Calculated properties

Boltzmann equation in the hybrid HSE06 run on Li2O (Fm-3m), temperature: 300, grain: 20 finished: average lattice thermal conductivity at room temperature from the Boltzmann transport equation (HSE06) = 20.81 W m⁻¹ K⁻¹, smallest eigenvalue of κ_lat (HSE06, phonon BTE, T = 300 K) = 20.81 W m⁻¹ K⁻¹, anisotropy factor κ_lat(max)/κ_lat(min) at room temperature from the BTE with the HSE06 hybrid functional = 1.00, phonon ⟨Γ/ω⟩ at room temperature (HSE06, BTE) = 2.26 %, relative weight of the Wigner coherence term in κ_lat at room temperature (BTE with the HSE06 hybrid functional) = 3.16 %, κ_l,avg (HSE06, T = 300 K, grain size 20 nm) = 12.3 W m⁻¹ K⁻¹
Boltzmann equation in the hybrid HSE06 run on Zn2AlTaN4 (I-4), temperature: 300 finished: average lattice thermal conductivity at room temperature from the Boltzmann transport equation (HSE06) = 44.41 W m⁻¹ K⁻¹, smallest eigenvalue of κ_lat (HSE06, phonon BTE, T = 300 K) = 44.04 W m⁻¹ K⁻¹, anisotropy factor κ_lat(max)/κ_lat(min) at room temperature from the BTE with the HSE06 hybrid functional = 1.02, phonon ⟨Γ/ω⟩ at room temperature (HSE06, BTE) = 0.94 %, relative weight of the Wigner coherence term in κ_lat at room temperature (BTE with the HSE06 hybrid functional) = 0.25 %
Boltzmann equation in the hybrid HSE06 run on Y3CuO6 (P-1), temperature: 300, grain: 10 finished: average lattice thermal conductivity at room temperature from the Boltzmann transport equation (HSE06) = 6.82 W m⁻¹ K⁻¹, smallest eigenvalue of κ_lat (HSE06, phonon BTE, T = 300 K) = 5.69 W m⁻¹ K⁻¹, anisotropy factor κ_lat(max)/κ_lat(min) at room temperature from the BTE with the HSE06 hybrid functional = 1.37, phonon ⟨Γ/ω⟩ at room temperature (HSE06, BTE) = 3.12 %, relative weight of the Wigner coherence term in κ_lat at room temperature (BTE with the HSE06 hybrid functional) = 6.22 %, mean LTC in 10 nm grains at room temperature from Boltzmann transport calculations with the HSE06 hybrid functional = 2.43 W m⁻¹ K⁻¹
Boltzmann equation in the hybrid HSE06 run on CuZnF4 (C2/m), temperature: 300 (remark: without scattering by spins) finished: average lattice thermal conductivity at room temperature from the Boltzmann transport equation (HSE06) = 5.51 W m⁻¹ K⁻¹, HSE06 lattice thermal conductivity along the least conductive direction at room temperature = 3.87 W m⁻¹ K⁻¹, lattice thermal conductivity anisotropy κ_max/κ_min at room temperature (HSE06) = 1.8
Boltzmann equation in the hybrid HSE06 run on Mg2TiGeO6 (R3), temperature: 300 finished: average lattice thermal conductivity at room temperature from the Boltzmann transport equation (HSE06) = 10.17 W m⁻¹ K⁻¹, HSE06 lattice thermal conductivity along the least conductive direction at room temperature = 9.50 W m⁻¹ K⁻¹, anisotropy factor κ_lat(max)/κ_lat(min) at room temperature from the BTE with the HSE06 hybrid functional = 1.10, phonon ⟨Γ/ω⟩ at room temperature (HSE06, BTE) = 1.88 %, relative weight of the Wigner coherence term in κ_lat at room temperature (BTE with the HSE06 hybrid functional) = 4.80 %
Boltzmann equation in the hybrid HSE06 run on zinc-blende GaN (F-43m), temperature: 300, grain: 20 finished: average lattice thermal conductivity at room temperature from the Boltzmann transport equation (HSE06) = 226.45 W m⁻¹ K⁻¹, smallest eigenvalue of κ_lat (HSE06, phonon BTE, T = 300 K) = 226.45 W m⁻¹ K⁻¹, anisotropy factor κ_lat(max)/κ_lat(min) at room temperature from the BTE with the HSE06 hybrid functional = 1.00, phonon ⟨Γ/ω⟩ at room temperature (HSE06, BTE) = 0.16 %, relative weight of the Wigner coherence term in κ_lat at room temperature (BTE with the HSE06 hybrid functional) = 0.59 %, κ_l,avg (HSE06, T = 300 K, grain size 20 nm) = 22.9 W m⁻¹ K⁻¹; vs experiment: GaN (wurtzite, P63mc): thermal conductivity = 2 W/(cm K)
Boltzmann equation in the hybrid HSE06 run on NbSbO5 (P-1), temperature: 300, grain: 50 finished: average lattice thermal conductivity at room temperature from the Boltzmann transport equation (HSE06) = 14.43 W m⁻¹ K⁻¹, smallest eigenvalue of κ_lat (HSE06, phonon BTE, T = 300 K) = 11.13 W m⁻¹ K⁻¹, anisotropy factor κ_lat(max)/κ_lat(min) at room temperature from the BTE with the HSE06 hybrid functional = 1.65, phonon ⟨Γ/ω⟩ at room temperature (HSE06, BTE) = 1.10 %, relative weight of the Wigner coherence term in κ_lat at room temperature (BTE with the HSE06 hybrid functional) = 2.00 %, mean LTC in 50 nm grains at room temperature from Boltzmann transport calculations with the HSE06 hybrid functional = 6.69 W m⁻¹ K⁻¹
Boltzmann equation in the hybrid HSE06 run on KYHf2N4 (R-3m), temperature: 300 finished: average lattice thermal conductivity at room temperature from the Boltzmann transport equation (HSE06) = 14.30 W m⁻¹ K⁻¹, HSE06 lattice thermal conductivity along the least conductive direction at room temperature = 4.26 W m⁻¹ K⁻¹, lattice thermal conductivity anisotropy κ_max/κ_min at room temperature (HSE06) = 4.5, HSE06 average phonon linewidth-to-frequency ratio at room temperature = 1.2 %, relative weight of the Wigner coherence term in κ_lat at room temperature (BTE with the HSE06 hybrid functional) = 1.35 %
Boltzmann equation in the hybrid HSE06 run on Ra2TiSi2O8 (P4bm), temperature: 300 finished: average lattice thermal conductivity at room temperature from the Boltzmann transport equation (HSE06) = 1.58 W m⁻¹ K⁻¹, smallest eigenvalue of κ_lat (HSE06, phonon BTE, T = 300 K) = 0.99 W m⁻¹ K⁻¹, anisotropy factor κ_lat(max)/κ_lat(min) at room temperature from the BTE with the HSE06 hybrid functional = 1.89, phonon ⟨Γ/ω⟩ at room temperature (HSE06, BTE) = 3.62 %, relative weight of the Wigner coherence term in κ_lat at room temperature (BTE with the HSE06 hybrid functional) = 31.64 %
Boltzmann equation in the hybrid HSE06 run on beta-Sr2SiO4 (P21/c), temperature: 300 finished: average lattice thermal conductivity at room temperature from the Boltzmann transport equation (HSE06) = 1.72 W m⁻¹ K⁻¹, smallest eigenvalue of κ_lat (HSE06, phonon BTE, T = 300 K) = 1.44 W m⁻¹ K⁻¹, anisotropy factor κ_lat(max)/κ_lat(min) at room temperature from the BTE with the HSE06 hybrid functional = 1.46, phonon ⟨Γ/ω⟩ at room temperature (HSE06, BTE) = 3.50 %, relative weight of the Wigner coherence term in κ_lat at room temperature (BTE with the HSE06 hybrid functional) = 25.00 %
Boltzmann equation in the hybrid HSE06 run on FeIrSb5Te (C2/m), temperature: 300, grain: 50 (remark: k-mesh untested) finished: average lattice thermal conductivity at room temperature from the Boltzmann transport equation (HSE06) = 13.92 W m⁻¹ K⁻¹, smallest eigenvalue of κ_lat (HSE06, phonon BTE, T = 300 K) = 13.22 W m⁻¹ K⁻¹, anisotropy factor κ_lat(max)/κ_lat(min) at room temperature from the BTE with the HSE06 hybrid functional = 1.11, κ_l,avg (HSE06, T = 300 K, grain size 50 nm) = 3.7 W m⁻¹ K⁻¹
Boltzmann equation in the hybrid HSE06 run on ZnCoAlO4 (Imma), temperature: 300 finished: average lattice thermal conductivity at room temperature from the Boltzmann transport equation (HSE06) = 42.71 W m⁻¹ K⁻¹, HSE06 lattice thermal conductivity along the least conductive direction at room temperature = 41.1 W m⁻¹ K⁻¹, anisotropy factor κ_lat(max)/κ_lat(min) at room temperature from the BTE with the HSE06 hybrid functional = 1.11, phonon ⟨Γ/ω⟩ at room temperature (HSE06, BTE) = 0.53 %, relative weight of the Wigner coherence term in κ_lat at room temperature (BTE with the HSE06 hybrid functional) = 0.72 %
Boltzmann equation in the hybrid HSE06+D3 run on Si3C2S2 (P-4m2), temperature: 300 finished: average lattice thermal conductivity at room temperature from the Boltzmann transport equation (HSE06) = 119.04 W m⁻¹ K⁻¹, smallest eigenvalue of κ_lat (HSE06, phonon BTE, T = 300 K) = 6.39 W m⁻¹ K⁻¹, anisotropy factor κ_lat(max)/κ_lat(min) at room temperature from the BTE with the HSE06 hybrid functional = 27.43, phonon ⟨Γ/ω⟩ at room temperature (HSE06, BTE) = 0.25 %, relative weight of the Wigner coherence term in κ_lat at room temperature (BTE with the HSE06 hybrid functional) = 0.08 %
Boltzmann equation in the hybrid HSE06 run on YScSi2O4N2 (C2/c), temperature: 300 finished: average lattice thermal conductivity at room temperature from the Boltzmann transport equation (HSE06) = 9.75 W m⁻¹ K⁻¹, smallest eigenvalue of κ_lat (HSE06, phonon BTE, T = 300 K) = 7.68 W m⁻¹ K⁻¹, anisotropy factor κ_lat(max)/κ_lat(min) at room temperature from the BTE with the HSE06 hybrid functional = 1.66, phonon ⟨Γ/ω⟩ at room temperature (HSE06, BTE) = 1.17 %, relative weight of the Wigner coherence term in κ_lat at room temperature (BTE with the HSE06 hybrid functional) = 4.95 %
Boltzmann equation in the hybrid HSE06 run on Be5Te4Se (R3m), temperature: 300 finished: average lattice thermal conductivity at room temperature from the Boltzmann transport equation (HSE06) = 49.24 W m⁻¹ K⁻¹, smallest eigenvalue of κ_lat (HSE06, phonon BTE, T = 300 K) = 36.80 W m⁻¹ K⁻¹, anisotropy factor κ_lat(max)/κ_lat(min) at room temperature from the BTE with the HSE06 hybrid functional = 1.51, phonon ⟨Γ/ω⟩ at room temperature (HSE06, BTE) = 0.36 %, relative weight of the Wigner coherence term in κ_lat at room temperature (BTE with the HSE06 hybrid functional) = 0.28 %
Boltzmann equation in the hybrid HSE06 run on Y4O4S3 (Amm2), temperature: 300 finished: average lattice thermal conductivity at room temperature from the Boltzmann transport equation (HSE06) = 6.54 W m⁻¹ K⁻¹, smallest eigenvalue of κ_lat (HSE06, phonon BTE, T = 300 K) = 3.51 W m⁻¹ K⁻¹, anisotropy factor κ_lat(max)/κ_lat(min) at room temperature from the BTE with the HSE06 hybrid functional = 2.55, phonon ⟨Γ/ω⟩ at room temperature (HSE06, BTE) = 1.59 %, relative weight of the Wigner coherence term in κ_lat at room temperature (BTE with the HSE06 hybrid functional) = 4.27 %
Boltzmann equation in the hybrid HSE06 run on LiGa3Al6SnAs10 (R3m), temperature: 300 finished: average lattice thermal conductivity at room temperature from the Boltzmann transport equation (HSE06) = 16.35 W m⁻¹ K⁻¹, HSE06 lattice thermal conductivity along the least conductive direction at room temperature = 2.62 W m⁻¹ K⁻¹, lattice thermal conductivity anisotropy κ_max/κ_min at room temperature (HSE06) = 8.8, HSE06 average phonon linewidth-to-frequency ratio at room temperature = 0.9 %, relative weight of the Wigner coherence term in κ_lat at room temperature (BTE with the HSE06 hybrid functional) = 1.21 %
Boltzmann equation in the hybrid HSE06 run on KInHf2N4 (R-3m), temperature: 300 finished: average lattice thermal conductivity at room temperature from the Boltzmann transport equation (HSE06) = 11.56 W m⁻¹ K⁻¹, HSE06 lattice thermal conductivity along the least conductive direction at room temperature = 3.87 W m⁻¹ K⁻¹, lattice thermal conductivity anisotropy κ_max/κ_min at room temperature (HSE06) = 4, HSE06 average phonon linewidth-to-frequency ratio at room temperature = 1.8 %, relative weight of the Wigner coherence term in κ_lat at room temperature (BTE with the HSE06 hybrid functional) = 2.87 %
Boltzmann equation in the hybrid HSE06 run on Lu5AlTeO12 (C2), temperature: 300 finished: average lattice thermal conductivity at room temperature from the Boltzmann transport equation (HSE06) = 8.61 W m⁻¹ K⁻¹, smallest eigenvalue of κ_lat (HSE06, phonon BTE, T = 300 K) = 7.82 W m⁻¹ K⁻¹, anisotropy factor κ_lat(max)/κ_lat(min) at room temperature from the BTE with the HSE06 hybrid functional = 1.24, phonon ⟨Γ/ω⟩ at room temperature (HSE06, BTE) = 1.38 %, relative weight of the Wigner coherence term in κ_lat at room temperature (BTE with the HSE06 hybrid functional) = 4.22 %
Boltzmann equation in the hybrid HSE06 run on MgZn3O4 (P6_3mc), temperature: 300 finished: average lattice thermal conductivity at room temperature from the Boltzmann transport equation (HSE06) = 33.70 W m⁻¹ K⁻¹, smallest eigenvalue of κ_lat (HSE06, phonon BTE, T = 300 K) = 32.37 W m⁻¹ K⁻¹, anisotropy factor κ_lat(max)/κ_lat(min) at room temperature from the BTE with the HSE06 hybrid functional = 1.12, phonon ⟨Γ/ω⟩ at room temperature (HSE06, BTE) = 1.00 %, relative weight of the Wigner coherence term in κ_lat at room temperature (BTE with the HSE06 hybrid functional) = 1.74 %
Boltzmann equation in the hybrid HSE06 run on α-Al2O3 (R-3c), temperature: 300 finished: average lattice thermal conductivity at room temperature from the Boltzmann transport equation (HSE06) = 35.72 W m⁻¹ K⁻¹, smallest eigenvalue of κ_lat (HSE06, phonon BTE, T = 300 K) = 34.53 W m⁻¹ K⁻¹, anisotropy factor κ_lat(max)/κ_lat(min) at room temperature from the BTE with the HSE06 hybrid functional = 1.10, phonon ⟨Γ/ω⟩ at room temperature (HSE06, BTE) = 0.70 %, relative weight of the Wigner coherence term in κ_lat at room temperature (BTE with the HSE06 hybrid functional) = 2.00 %; vs experiment: thermal conductivity = 30 W/(m K) (sapphire (α), 300 K)
Boltzmann equation in the hybrid HSE06 run on TiSn7O16 (Cmmm), temperature: 300 finished: average lattice thermal conductivity at room temperature from the Boltzmann transport equation (HSE06) = 24.62 W m⁻¹ K⁻¹, HSE06 lattice thermal conductivity along the least conductive direction at room temperature = 22.6 W m⁻¹ K⁻¹, anisotropy factor κ_lat(max)/κ_lat(min) at room temperature from the BTE with the HSE06 hybrid functional = 1.17, phonon ⟨Γ/ω⟩ at room temperature (HSE06, BTE) = 1.06 %
Boltzmann equation in the hybrid HSE06 run on Mg5Te4S (I-4m2), temperature: 300 finished: average lattice thermal conductivity at room temperature from the Boltzmann transport equation (HSE06) = 8.13 W m⁻¹ K⁻¹, smallest eigenvalue of κ_lat (HSE06, phonon BTE, T = 300 K) = 6.15 W m⁻¹ K⁻¹, anisotropy factor κ_lat(max)/κ_lat(min) at room temperature from the BTE with the HSE06 hybrid functional = 1.48, phonon ⟨Γ/ω⟩ at room temperature (HSE06, BTE) = 0.90 %
Boltzmann equation in the hybrid HSE06 run on GeW2O6 (P4_2/mnm), temperature: 300 finished: average lattice thermal conductivity at room temperature from the Boltzmann transport equation (HSE06) = 21.05 W m⁻¹ K⁻¹, smallest eigenvalue of κ_lat (HSE06, phonon BTE, T = 300 K) = 19.70 W m⁻¹ K⁻¹, anisotropy factor κ_lat(max)/κ_lat(min) at room temperature from the BTE with the HSE06 hybrid functional = 1.21, phonon ⟨Γ/ω⟩ at room temperature (HSE06, BTE) = 1.05 %, relative weight of the Wigner coherence term in κ_lat at room temperature (BTE with the HSE06 hybrid functional) = 2.00 %
Boltzmann equation in the hybrid HSE06 run on B3 ZnO, temperature: 300 finished: average lattice thermal conductivity at room temperature from the Boltzmann transport equation (HSE06) = 59.68 W m⁻¹ K⁻¹, smallest eigenvalue of κ_lat (HSE06, phonon BTE, T = 300 K) = 59.68 W m⁻¹ K⁻¹, anisotropy factor κ_lat(max)/κ_lat(min) at room temperature from the BTE with the HSE06 hybrid functional = 1.00, phonon ⟨Γ/ω⟩ at room temperature (HSE06, BTE) = 0.82 %, relative weight of the Wigner coherence term in κ_lat at room temperature (BTE with the HSE06 hybrid functional) = 0.66 %; vs experiment: ZnO (P63mc): thermal conductivity = 54 W/(m K) (300 K, handbook value)
Boltzmann equation in the hybrid HSE06+D3 run on HfS3 (P21/m), temperature: 300 finished: average lattice thermal conductivity at room temperature from the Boltzmann transport equation (HSE06) = 14.08 W m⁻¹ K⁻¹, smallest eigenvalue of κ_lat (HSE06, phonon BTE, T = 300 K) = 2.20 W m⁻¹ K⁻¹, anisotropy factor κ_lat(max)/κ_lat(min) at room temperature from the BTE with the HSE06 hybrid functional = 11.91, phonon ⟨Γ/ω⟩ at room temperature (HSE06, BTE) = 0.90 %, relative weight of the Wigner coherence term in κ_lat at room temperature (BTE with the HSE06 hybrid functional) = 1.00 %
Boltzmann equation in the hybrid HSE06 run on CuCrO2 (R-3m), temperature: 300, grain: 20 (remark: without scattering by spins) finished: average lattice thermal conductivity at room temperature from the Boltzmann transport equation (HSE06) = 83.17 W m⁻¹ K⁻¹, smallest eigenvalue of κ_lat (HSE06, phonon BTE, T = 300 K) = 77.90 W m⁻¹ K⁻¹, anisotropy factor κ_lat(max)/κ_lat(min) at room temperature from the BTE with the HSE06 hybrid functional = 1.20, κ_l,avg (HSE06, T = 300 K, grain size 20 nm) = 14.5 W m⁻¹ K⁻¹; vs experiment: thermal conductivity = 5.5 W/(m K) (polycrystal, 300 K)
Boltzmann equation in the hybrid HSE06 run on TlSr2LaHf2Zr2O12 (P1), temperature: 300 finished: average lattice thermal conductivity at room temperature from the Boltzmann transport equation (HSE06) = 2.11 W m⁻¹ K⁻¹, smallest eigenvalue of κ_lat (HSE06, phonon BTE, T = 300 K) = 2.01 W m⁻¹ K⁻¹, anisotropy factor κ_lat(max)/κ_lat(min) at room temperature from the BTE with the HSE06 hybrid functional = 1.11, HSE06 average phonon linewidth-to-frequency ratio at room temperature = 3.6 %, relative weight of the Wigner coherence term in κ_lat at room temperature (BTE with the HSE06 hybrid functional) = 26.07 %
Boltzmann equation in the hybrid HSE06 run on MgZnS2 (P-4m2), temperature: 300 finished: average lattice thermal conductivity at room temperature from the Boltzmann transport equation (HSE06) = 17.45 W m⁻¹ K⁻¹, HSE06 lattice thermal conductivity along the least conductive direction at room temperature = 15.0 W m⁻¹ K⁻¹, anisotropy factor κ_lat(max)/κ_lat(min) at room temperature from the BTE with the HSE06 hybrid functional = 1.25, phonon ⟨Γ/ω⟩ at room temperature (HSE06, BTE) = 0.94 %, relative weight of the Wigner coherence term in κ_lat at room temperature (BTE with the HSE06 hybrid functional) = 0.51 %
Boltzmann equation in the hybrid HSE06 run on KCuO2 (Pmmm), temperature: 300 finished: average lattice thermal conductivity at room temperature from the Boltzmann transport equation (HSE06) = 10.90 W m⁻¹ K⁻¹, smallest eigenvalue of κ_lat (HSE06, phonon BTE, T = 300 K) = 2.44 W m⁻¹ K⁻¹, anisotropy factor κ_lat(max)/κ_lat(min) at room temperature from the BTE with the HSE06 hybrid functional = 11.34, phonon ⟨Γ/ω⟩ at room temperature (HSE06, BTE) = 4.06 %, relative weight of the Wigner coherence term in κ_lat at room temperature (BTE with the HSE06 hybrid functional) = 2.61 %
Boltzmann equation in the hybrid HSE06 run on MgNiO2 (P4/mmm), temperature: 300 (remark: without scattering by spins) finished: average lattice thermal conductivity at room temperature from the Boltzmann transport equation (HSE06) = 43.25 W m⁻¹ K⁻¹, smallest eigenvalue of κ_lat (HSE06, phonon BTE, T = 300 K) = 40.93 W m⁻¹ K⁻¹, anisotropy factor κ_lat(max)/κ_lat(min) at room temperature from the BTE with the HSE06 hybrid functional = 1.09
Boltzmann equation in the hybrid HSE06 run on BaCu2O4 (C2/m), temperature: 300 finished: average lattice thermal conductivity at room temperature from the Boltzmann transport equation (HSE06) = 9.03 W m⁻¹ K⁻¹, smallest eigenvalue of κ_lat (HSE06, phonon BTE, T = 300 K) = 1.45 W m⁻¹ K⁻¹, anisotropy factor κ_lat(max)/κ_lat(min) at room temperature from the BTE with the HSE06 hybrid functional = 16.33, phonon ⟨Γ/ω⟩ at room temperature (HSE06, BTE) = 2.50 %, relative weight of the Wigner coherence term in κ_lat at room temperature (BTE with the HSE06 hybrid functional) = 5.98 %